Simulation summary

Within HSE06, ZnIn3BiTe4 (P1) is found to have an enthalpy of formation of -0.40 eV/atom.
Within r²SCAN, indium nitride (InN) (-1.5% [1-100] uniaxial strain) is found to have a V/N of 15.6 A^3/atom. When unstrained InN (P63mc) is measured, the volume is 15.39 Å³/atom (diffraction).
SrPdF6 (Fm-3m) was studied in SevenNet-0 (machine-learned potential), where its V/N equals 20.6 A^3/atom.
MgLaNi2Sb2 (P-3m1) (lattice fixed to that of MgLaNi2As2) was studied in HSE06 (remark: without LO-TO splitting), where its highest optical phonon frequency at Γ equals 327 1/cm.
CuAl2 (Cmcm) (on the lattice of RhAl2) was studied in LDA (VWN), where its DOS near E_F (about ±0.2 eV) equals 0.371 states/eV per atom.
KGaSbH (R3m) was studied in PBEsol, where its max. Γ phonon freq. (computed cell) equals 1527 1/cm.
Within HISS, LaSc2Ga3 (P4/mmm) (+1.6% biaxial strain parallel to (001)) is found to have a DOS near E_F (about ±0.2 eV) of 0.376 states/eV per atom, a strain energy of 3.948 meV per atom and a half-trace of the in-plane stress tensor (compression negative) of 1.723 GPa.
Within HISS, Sc3GeO (Pm-3m) is found to have a theoretical energy band gap of 0.00 eV.
BaRhAl4Si2 (P4/mmm) was studied in PET-OMat-S (machine-learned potential), where its enthalpy of formation equals -0.51 eV/atom.
Within PBEsol, Li2TiN2 (P-3m1) (-1.2% [1-100] uniaxial strain) (remark: without LO-TO splitting) is found to have a highest optical phonon frequency at Γ of 694 1/cm.
Within HSE06, LiSeSbS (Pm) (remark: without LO-TO splitting) is found to have a highest optical phonon frequency at Γ of 358 1/cm.
GaAlP2 (I-42d) was studied in BLYP, where its orientationally averaged electronic relative permittivity ε_r,∞ equals 9.319 and its n_∞ (orientational average) equals 3.053.
Within HSE06, Pd2InTi (P4/mmm) is found to have a lowest optical phonon frequency at Γ (imaginary shown as negative) of 95.56 1/cm.
Within r²SCAN+rVV10, VInSbF6 (P3) (+1% biaxial strain in the (0001) plane) is found to have a cell length a of 5.901 Å, a length of lattice vector c of 4.784 Å, a mass density of 4.622 g/cc, a mean nearest-neighbor separation of 2.080 Å, a min. V–1NN distance of 2.034 Å and a d_max from V to its first coordination shell of 2.154 Å.
BaMgB2O5 (C2) (+0.5% biaxial strain in the (100) plane) was studied in SevenNet-0+D3(BJ) (machine-learned potential) (remark: without LO-TO splitting), where its highest optical phonon frequency at Γ equals 1317 1/cm.
Within PET-OMat-S (machine-learned potential), Ir7Ga (Fm-3m) is found to have a Voigt–Reuss–Hill shear modulus of 164.1 GPa, a modulus of elasticity (Hill average) of 418.2 GPa, a C11 of 463.9 GPa, a C12 of 231.9 GPa, a C44 of 206.9 GPa and a VRH Poisson's ratio of 0.275.
Within r²SCAN, NaCu3O2 (P2) is found to have a V/N of 14.3 A^3/atom.
Within LDA, Na2PbHgCl6 (R3) (+0.75% [1-100] uniaxial strain) is found to have a V/N of 24.5 A^3/atom.
Within PBEsol+DMFT, TiPtAu (I4mm) is found to have a largest persistent d-electron local moment in the paramagnet of 0.096 Bohr magnetons, a largest unscreened (instantaneous) d-shell local moment of 1.570 Bohr magnetons and a ratio of the quasiparticle effective mass to the band mass of 1.116.
AgBr3 (R-3m) was studied in r²SCAN0, where its theoretical smallest valence-to-conduction band gap at the same k-point equals 2.342 eV.
Within HLE17, Mg3GeN3 (R-3) is found to have a theoretical energy band gap of 3.04 eV.
Within HSE06, MgZn2O3 (I4/mmm) (+1.6% biaxial strain in the (001) plane) is found to have a theoretical energy band gap of 3.28 eV. Measurements on MgZn2O3 (alloy, P63mc) find a band gap of 3.99 eV (film, optical transmission).
AgLaRu2Ge2 (P4mm) was studied in rMS-RPBEl, where its theoretical energy band gap equals 0.00 eV.
Within HSE06, RbK2ReO4 (I-4) (-0.8% biaxial strain in the (001) plane) is found to have an ε_⊥ (normal to the (001) plane) of 1.368 %.